[PBEsol] tetragonal yttrium tantalate (P-4m2), on the lattice of InTaO4 (remark: without LO-TO splitting): highest phonon wavenumber at q = 0 (without LO–TO splitting) = 660 cm⁻¹; vs experiment: unstrained YTaO4 (M fergusonite (monoclinic)): highest zone-centre phonon 825 cm⁻¹ (Raman-active modes only, Raman spectroscopy)
[PET-OMAD-S (machine-learned potential)] wurtzite InN (P63mc) (remark: without LO-TO splitting): highest phonon wavenumber at q = 0 (without LO–TO splitting) = 554 cm⁻¹; vs experiment: InN (F-43m): highest zone-centre phonon 457 cm⁻¹ (film, Raman scattering)
[PET-MAD-S 1.6 (machine-learned potential)] cubic strontium cadmium fluoride (Sr3CdF8) (Pm-3m) (remark: without LO-TO splitting): highest phonon wavenumber at q = 0 (without LO–TO splitting) = 366 cm⁻¹
[r2SCAN] GaAlBAs3 (P3m1), +1.6% biaxial strain in the (0001) plane (remark: without LO-TO splitting): highest phonon wavenumber at q = 0 (without LO–TO splitting) = 630 cm⁻¹
[LAK] wurtzite aluminum arsenide (P63mc) (remark: without LO-TO splitting): highest phonon wavenumber at q = 0 (without LO–TO splitting) = 369 cm⁻¹; vs experiment: AlAs (zinc blende, F-43m): highest zone-centre phonon 363 cm⁻¹ (Raman)
[PBEsol+U] VS2, sheet, +1% biaxial strain in its plane (remark: without LO-TO splitting): highest phonon wavenumber at q = 0 (without LO–TO splitting) = 448 cm⁻¹
[PBEsol] cubic iridium silicide (IrSi2) (Fm-3m) (remark: without LO-TO splitting): highest phonon wavenumber at q = 0 (without LO–TO splitting) = 317 cm⁻¹
[PBE] beta-lithium phosphate (Pmn21), +1.5% biaxial strain in the (100) plane (remark: without LO-TO splitting): highest phonon wavenumber at q = 0 (without LO–TO splitting) = 996 cm⁻¹; vs experiment: unstrained Li3PO4 (Pmn21): highest zone-centre phonon 1093 cm⁻¹ (powder, infrared absorption)
[MACE-MPA-0+D3(BJ) (machine-learned potential)] monoclinic cerium hafnium oxide (Ce3HfO8) (C2/m) (remark: without LO-TO splitting): highest phonon wavenumber at q = 0 (without LO–TO splitting) = 569 cm⁻¹
[PET-OMat-S (machine-learned potential)] cubic platinum nickel silicide (PtNiSi) (F-43m), at 10 GPa (remark: without LO-TO splitting): highest phonon wavenumber at q = 0 (without LO–TO splitting) = 295 cm⁻¹
[PET-OMAD-S (machine-learned potential)] molybdenum disulfide, 2D slab, -1% uniaxial strain along a shortest lattice vector (remark: without LO-TO splitting): highest phonon wavenumber at q = 0 (without LO–TO splitting) = 463 cm⁻¹
[PBEsol] hexagonal titanium molybdenum nitride (TiMoN2) (P-6m2) (remark: without LO-TO splitting): highest phonon wavenumber at q = 0 (without LO–TO splitting) = 610 cm⁻¹
[PBEsol] cubic hafnium tin oxide (Hf3SnO8) (P-43m) (remark: without LO-TO splitting): highest phonon wavenumber at q = 0 (without LO–TO splitting) = 713 cm⁻¹
[optB88-vdW] indium oxychloride, 2D slab, +2.4% biaxial strain in its plane (remark: without LO-TO splitting): highest phonon wavenumber at q = 0 (without LO–TO splitting) = 556 cm⁻¹
[PBE] hexagonal calcium rhenium hydride (CaReH9) (P63/mmc) (remark: without LO-TO splitting): highest phonon wavenumber at q = 0 (without LO–TO splitting) = 2120 cm⁻¹
[r2SCAN] trigonal scandium indium aluminum nitride (ScInAl2N4) (P3m1), -3% biaxial strain in the (10-10) plane (remark: without LO-TO splitting): highest phonon wavenumber at q = 0 (without LO–TO splitting) = 805 cm⁻¹
[PBEsol] xenotime YPO4 (I41/amd), +4.5% shear strain between [100] and [001] (remark: without LO-TO splitting): highest phonon wavenumber at q = 0 (without LO–TO splitting) = 1040 cm⁻¹; vs experiment: unstrained YPO4 (I41/amd): highest zone-centre phonon 1058 cm⁻¹ (Raman)
[PET-OMat-S (machine-learned potential)] Ni2GeSi (Pmn21) (remark: without LO-TO splitting): highest phonon wavenumber at q = 0 (without LO–TO splitting) = 384 cm⁻¹
[MEAM (force field)] 2H-silicon carbide (P63mc), +2% biaxial strain in the (11-20) plane (remark: without LO-TO splitting): highest phonon wavenumber at q = 0 (without LO–TO splitting) = 1186 cm⁻¹; vs experiment: unstrained SiC (3C (zinc blende), F-43m): highest zone-centre phonon 797.5 cm⁻¹ (292 K, FTIR reflectance)
[PBE] ZnSiN2 (P3m1), at 4.5 GPa (remark: without LO-TO splitting): highest phonon wavenumber at q = 0 (without LO–TO splitting) = 1008 cm⁻¹
[optB86b-vdW] γ-copper(I) bromide, +1% uniaxial strain along [111] (remark: without LO-TO splitting): highest phonon wavenumber at q = 0 (without LO–TO splitting) = 134 cm⁻¹; vs experiment: unstrained CuBr (F-43m): highest zone-centre phonon 138 cm⁻¹ (single crystal, 80 K, Raman)
[PBEsol] Al2SeS, 2D slab (remark: without LO-TO splitting): highest phonon wavenumber at q = 0 (without LO–TO splitting) = 474 cm⁻¹
[PET-MAD-S 1.6 (machine-learned potential)] trigonal rubidium platinum palladium carbide (Rb4PtPdC4) (P-3m1), -1.5% biaxial strain in the (0001) plane (remark: without LO-TO splitting): highest phonon wavenumber at q = 0 (without LO–TO splitting) = 1809 cm⁻¹
[PBE+D3(BJ)] InGaAs2 (P-4m2), on the lattice of InGaP2 (remark: without LO-TO splitting): highest phonon wavenumber at q = 0 (without LO–TO splitting) = 289 cm⁻¹